Computed values

cooperite (PtS) (-0.75% biaxial strain in the (001) plane) was studied in PBEsol, where its strain normal to the (001) plane equals 0.645 %.
tetragonal ordered Ge$_{0.8}$Si$_{0.2}$ (No. 119) was studied in PBEsol, where its formation energy equals 0.01 eV/atom.
Within PBE, cubic perovskite CsMgF$_{3}$ (+1.5% uniaxial strain along [111]) is found to have a calculated band gap of 6.49 eV.
Within PBE, willemite-II Si$_{3}$N$_{4}$ (No. 220) (+1.5% biaxial strain in the (111) plane) is found to have a static dielectric constant of 9.6. In the lab, unstrained Si3N4 (phase not stated) shows a static permittivity of 7 (298 K).
Within r2SCAN, monoclinic ordered Hf$_{0.5}$Zr$_{0.25}$Ti$_{0.25}$O$_{2}$ (No. 3) (+1.6% uniaxial strain along [001]) is found to have a calculated smallest direct gap of 3.499 eV.
TaNb3As2N2 (Cm) was studied in PET-OMAD-S (machine-learned potential) (remark: without LO-TO splitting), where its highest zone-center phonon equals 508 cm-1.
Within PBE, a two-dimensional (2D) nanosheet of TiSnS$_{4}$ (+1.2% biaxial strain in its plane) is found to have an energy relative to the unstrained cell of 2.273 meV/atom and a mean in-plane stress, positive in tension of 0.925 N/m.
monoclinic ordered Ge$_{0.25}$Si$_{0.75}$O$_{2}$ (No. 10) (+2% biaxial strain in the (001) plane) was studied in WC, where its calculated smallest direct gap equals 3.114 eV.
cubic LiCaHfNbO$_{6}$ (No. 216) was studied in PBE (remark: doubtful: it includes the strain energy of another functional's geometry), where its formation energy equals -2.86 eV/atom.
monoclinic Na$_{3}$GaO$_{3}$ (No. 12) was studied in PBE (remark: doubtful), where its hole mass (harmonic mean over directions) equals 3.958 m_e.
orthorhombic ZrCoH$_{3}$ (No. 63) (-1.5% biaxial strain in the (001) plane) was studied in PBE, where its density of states within about 0.2 eV of the Fermi level equals 0.365 states/eV per atom, its spin polarisation near the Fermi level equals 4.26 %, its largest spin moment on one atom equals 0.607 μB, its energy relative to the unstrained cell equals 2.973 meV/atom and its mean in-plane stress, positive in tension equals -3.941 GPa.
beta-Sn$_{3}$N$_{4}$ (No. 176) was studied in PBE, where its energy relative to the Fd-3m structure equals 100.5 meV/atom.
t-LaVO$_{4}$ (+1% biaxial strain in the (100) plane) was studied in r2SCAN, where its electron effective mass equals 1.25 m_e.
Within rigid-ion Morse (force field), rhombohedral ScCuO$_{2}$ (at 1.5 GPa) is found to have a volume of 12.6 Å³/atom. Measurements on ScCuO2 (R-3m) at ambient pressure find a volume of 12.75 Å³/atom (diffraction).
Within HSEsol, monoclinic ordered W$_{0.5}$Mo$_{0.5}$Te$_{2}$ (No. 6) is found to have a calculated band gap of 0.00 eV.
Within r2SCAN+SOC, trigonal ScInTe$_{3}$ (No. 156) is found to have a hole mass (harmonic mean over directions) of 0.545 m_e.
hexagonal ordered Si$_{0.5}$Ge$_{0.5}$ (No. 186) was studied in SCAN, where its volume equals 21.3 Å³/atom.
Within PBE, orthorhombic ordered W$_{0.5}$Mo$_{0.5}$ (No. 65) (-0.75% biaxial strain in the (010) plane) is found to have a longest distance from W to its first shell of neighbours of 2.752 Å and a strain normal to the (010) plane of 0.693 %.
hexagonal BiSb (No. 186) was studied in PBE+D3(BJ), where its formation energy equals 0.21 eV/atom.
Within PBE, orthorhombic In$_{5}$GaN$_{6}$ (No. 25) (+4.5% biaxial strain in the (001) plane) is found to have an energy relative to the unstrained cell of 24.51 meV/atom and a mean in-plane stress, positive in tension of 5.499 GPa.
Within PBEsol, hexagonal W$_{6}$AlSiC$_{4}$ (No. 187) (-1% uniaxial strain along [1-100]) is found to have a volume of 12.1 Å³/atom.
Within PBE0, YSc4InN6 (P4mm) is found to have a calculated smallest direct gap of 1.833 eV.
Within PBEsol, Ba2ScTaO6 (Pmm2) (remark: doubtful) is found to have an electron effective mass of 0.48 m_e.
Within PET-OMat-S (machine-learned potential), hexagonal ordered Ta$_{0.5}$Nb$_{0.5}$C (No. 174) (remark: without LO-TO splitting) is found to have a highest zone-center phonon of 740 cm-1.